Computed values

Task: estimate the r2SCAN+U result for Dy2NiMnO6 double perovskite (remark: 4f moments left out).
Answer: largest atomic magnetic moment 2.70 Bohr magnetons, Js 0.54 T and FM stabilisation energy against the most favourable competing order 13 meV per magnetic atom

Q: What does r2SCAN+rVV10 give for MgCd2S3 in Cmc21?
A: The E_f is -1.1 eV per atom.

Q: What does r2SCAN, Reuss's bound at 300 K give for Ca3ZnAl4O10 in Pca21?
A: The r2SCAN Reuss-averaged bulk modulus at room temperature is 100.9 GPa.

Q: What does r2SCAN give for Hf3Ru2 in P4/mmm?
A: The B0 is 171 GPa.

Q: What does r2SCAN+D4 give for Y2GeCl2 in R-3m?
A: The net magnetization is 0.0 μB/atom.

Q: What does r2SCAN give for La4Ir3Ge in Pmm2?
A: The ρ_calc is 10.10 g/cm3, the energy above the convex hull of competing phases is 53 meV/atom, the E_coh per atom is 5.92 eV per atom and the density of states at the Fermi energy is 0.51 per eV per atom.

Q: What does r2SCAN give for a Fe2Pd(111) slab in Fd-3m?
A: The γ_surf is 2.1 J/m².

Q: What does r2SCAN give for Sc4Rh7As6 in Im-3m?
A: The r2SCAN resistivity of a square wire of width 8 nm at room temperature, including any spin-orbit correction is 84.7 micro-ohm cm, the electron Drude lifetime τD at room temperature from r2SCAN, with spin–orbit correction if any is 9.3 fs, the phonon contribution to the resistivity at 77 K from Ziman's formula with the r2SCAN functional and any spin-orbit coupling (SOC) correction is 10.05 micro-ohm cm, the plasma frequency (r2SCAN, with any SOC correction) is 2.90 eV, the temperature coefficient of the phonon-limited resistivity at room temperature is 0.360 % per K and the ratio of worst-direction to best-direction resistivity in r2SCAN, after any SOC correction is 1.00.

Task: estimate the r2SCAN result for BaB2Se6 in Cmce.
Answer: mean atomic volume 26 Å^3/atom
When BaB2Se6 (Cmce) is measured, the volume is 24.85 Å³/atom (diffraction).

Task: estimate the rev-vdW-DF2 result for cesium hexachlorogermanate in Fm-3m.
Answer: mean atomic volume 29 Å^3/atom
In experiments on it, the volume is 29.56 Å³/atom (diffraction).

Q: What does r2SCAN give for CaFeF5 in P21/c?
A: The mean atomic volume is 14 Å^3/atom.
As measured, it has a volume of 14.11 Å³/atom (diffraction).

Q: What does Boltzmann equation in r2SCAN, with Pb's mass set to 118.7 give for Mg2PbSiP4 in I-4 (temperature: 300, mass of: Pb, mass: 118.7)?
A: The off-diagonal share of the phonon thermal conductivity at room temperature from r2SCAN Boltzmann transport with one atomic species assigned a different mass is 0.70 %, the 4-phonon to total scattering rate ratio τ_4ph⁻¹/τ_tot⁻¹ for heat-carrying modes with one element's mass rescaled (phonon BTE, r2SCAN, 300 K) is 6.4 %, the mean free path above which phonons carry half of the heat at room temperature (Boltzmann transport equation, r²SCAN, altered mass for one element) is 195.5 nm, the r2SCAN phonon thermal conductivity in the a direction at room temperature from Boltzmann transport theory with one element's mass artificially altered is 14.10 W/m·K, the κl,b (300 K, BTE, r2SCAN, mass substitution on one element) is 14.10 W/m·K and the r²SCAN Boltzmann transport lattice thermal conductivity κ_lat along c at room temperature with an artificial mass for one element is 13.40 W/m·K.

Task: estimate the phonons alone in PBEsol, with the spins held in order, at 300 K result for Co5Ru in Amm2.
Answer: electronic mean free path ℓ (300 K, phonon scattering only) 4.6 nm and phonon-limited electrical resistivity at room temperature 19.47 micro-ohm cm

Q: What does optB86b-vdW give for KOsSi in P4/nmm?
A: The net magnetization is 0.0 μB/atom.

Q: What does LDA give for Hf2AlC MAX phase?
A: The calculated energy gap is 0.0 eV.

Q: What does r2SCAN give for HfTaNi6 in P-6m2?
A: The vF (rms) is 3.47 10⁵ m/s, the plasma frequency along the a axis is 2.58 eV, the ωp,b is 2.58 eV and the plasma energy along the c direction is 4.05 eV.

Q: What does r2SCAN give for In2Se5 in C2/m?
A: The calculated Kane energy at the minimum direct band gap is 0.52 eV.

Task: estimate the r2SCAN result for Fe3Pt in Fm-3m.
Answer: mean atomic volume 13 Å^3/atom
When Fe3Pt (Pm-3m) is measured, the volume is 14.49 Å³/atom (diffraction).

Task: estimate the r2SCAN result for ZrNi3Ga2 in P63/mmc.
Answer: principal plasma energy ratio ħω_p,mid/ħω_p,max 1, solar-weighted absorptance of a planar surface 45 %, daylight transmittance at a film thickness of 200 nm 0.00 %, negative of the ratio of the real to the imaginary part of the permittivity at 555 nm 0.00, reflectance at 555 nm 48 % and 555 nm reflectivity contrast between light polarizations 6 points

Task: estimate the HSE06 result for zinc telluride in F-43m.
Answer: a-axis lattice thermal conductivity at room temperature (BTE, HSE06) 17.35 W/m·K, lattice thermal conductivity along the b axis at room temperature from the Boltzmann transport equation with HSE06 17.35 W/m·K, HSE06 lattice thermal conductivity κ_lat in the c direction at room temperature from the phonon Boltzmann equation 17.35 W/m·K, Λ50 at room temperature (phonon BTE, HSE06) 351.8 nm, orientation-averaged phonon thermal conductivity at room temperature excluding phonon-isotope scattering (BTE with the HSE06 hybrid functional) 18.01 W/m·K and four-phonon scattering fraction for heat-carrying phonons at room temperature (BTE, HSE06) 19.1 %
Measurements on it find a thermal conductivity of 13.21 W/(m K) (295 K, photopyroelectric diffusivity and effusivity) and a thermal conductivity of 0.18 W/(cm K) (cubic, 300 K).

Q: What does strained cells' levels (r2SCAN, without spin-orbit coupling) give for Zn2SnSiAs4 in I-4?
A: The deformation potential Ξ of the conduction band is 7.2 eV.

Q: What does r2SCAN give for NaInTe2 in I-42d?
A: The high-frequency dielectric constant ε∞ (r2SCAN) is 5.73.

Task: estimate the r2SCAN result for zinc-blende cobalt monoxide in F-43m.
Answer: phonon mean free path at 50% cumulative lattice thermal conductivity at room temperature (BTE, r2SCAN) 207.4 nm, fractional four-phonon contribution to the inverse lifetime of heat-carrying phonons at room temperature from Boltzmann transport theory at the r2SCAN level 29.8 % and relative increase in r²SCAN κ_lat at room temperature on removing phonon-isotope scattering 0.07 %

Q: What does r2SCAN give for TlHfTe2 in R-3m?
A: The E_f is -0.7 eV per atom.